Experimentally, unstrained V3Pt (Pm-3n) has a band gap of 0 eV (a metal, no gap).
Q: What does r2SCAN give for Cr3Si-type V3Pt (ε = +1.5% along [110], all other strain components zero)?
A: The theoretical E_gap is 0.00 eV.

Task: estimate the BEEF-vdW result for Cu2CdSiS2Te2 in C2 (-2% uniaxial strain along [001]).
Answer: theoretical smallest direct gap 0.587 eV

Q: What does MACE-MPA-0 (machine-learned potential) give for V2Ir3Ga in P4/mmm?
A: The V/N is 14.0 Å³ per atom.

Q: What does PET-OMat-S (machine-learned potential) give for Ca2RhCuGa in Imm2, orthorhombic (remark: without LO-TO splitting)?
A: The highest-frequency Γ mode without LO–TO splitting is 219 cm-1.

Task: estimate the PET-OMAD-S (machine-learned potential) result for Al2AsBi in I-42d.
Answer: directionally averaged lattice thermal conductivity κ_L at 300 K 11.47 W m-1 K-1, lattice thermal conductivity perpendicular to the c axis at 300 K 12.07 W m-1 K-1, lattice thermal conductivity parallel to c (300 K) 10.27 W m-1 K-1 and average lattice thermal conductivity of the isotopically pure crystal at 300 K 11.47 W m-1 K-1

As measured, unstrained ZnS (10-layer polytype, P63mc) has a volume of 19.76 Å³/atom (diffraction).
Task: estimate the LDA result for zinc(II) sulfide in P3m1, trigonal ((10-10) biaxial strain, ε = -1.5%).
Answer: V/N 18.4 Å³ per atom

Task: estimate the PBEsol result for Zr6Zn2P in P-62m (remark: without LO-TO splitting).
Answer: highest-frequency Γ mode without LO–TO splitting 370 cm-1

Task: estimate the LDA result for strontium nitride fluoride in R-3m, rhombohedral (remark: without LO-TO splitting).
Answer: highest-frequency Γ mode without LO–TO splitting 440 cm-1